Simulation summary

PBE run on delafossite CoAgO2 (space group No. 166) finished: V/N = 11.0 Å^3/atom
PBEsol run on Ga2AsCl (space group Pmn21) finished: V/N = 21.0 Å^3/atom
CHGNet 0.3.0 (machine-learned potential) run on Hf2CN (space group No. 166) finished: V/N = 12.1 Å^3/atom
LDA run on GeS2 (space group No. 137) finished: V/N = 20.7 Å^3/atom [observed: GeS2 (I-42d): volume 22.88 Å³/atom (diffraction)]
PET-OMat-S+D3(BJ) (machine-learned potential) run on HfSSe (space group No. 156) finished: V/N = 23.0 Å^3/atom
PBEsol run on Mn3Sb (space group No. 221) finished: V/N = 13.3 Å^3/atom
SevenNet-l3i5 (machine-learned potential) run on Ni2RuMo3Si3 (space group No. 156), under biaxial strain of -0.5% in the (0001) plane finished: V/N = 15.0 Å^3/atom
SevenNet-l3i5 (machine-learned potential) run on NiCo3GeSi3 (space group No. 146) finished: V/N = 11.4 Å^3/atom
LDA run on Zn3Cd4MgO8 (space group No. 6), uniaxial strain ε = +1.2% along [001] finished: V/N = 13.3 Å^3/atom
PBE run on PbAgAu4La2 (space group No. 166), under biaxial strain of -2% in the (10-10) plane finished: V/N = 23.9 Å^3/atom
PET-MAD-S 1.6 (machine-learned potential) run on SnInAg2 (space group No. 65), under biaxial strain of +1% in the (010) plane finished: V/N = 21.1 Å^3/atom
MACE-MPA-0 (machine-learned potential) run on Cu2SSe (space group No. 156), uniaxial strain ε = -0.75% along [0001] finished: V/N = 18.6 Å^3/atom
r2SCAN run on Zr5HfN6 (space group No. 187), under biaxial strain of +2% in the (10-10) plane finished: V/N = 12.3 Å^3/atom
PBEsol run on NiAs-type BiPt finished: V/N = 22.6 Å^3/atom [observed: volume 22.13 Å³/atom (diffraction)]
SevenNet-l3i5 (machine-learned potential) run on Sn3GeO8 (space group Pmm2) finished: V/N = 11.9 Å^3/atom
PBE run on layered hexagonal ScN finished: V/N = 13.5 Å^3/atom [observed: ScN (Fm-3m): volume 10.94 Å³/atom (diffraction)]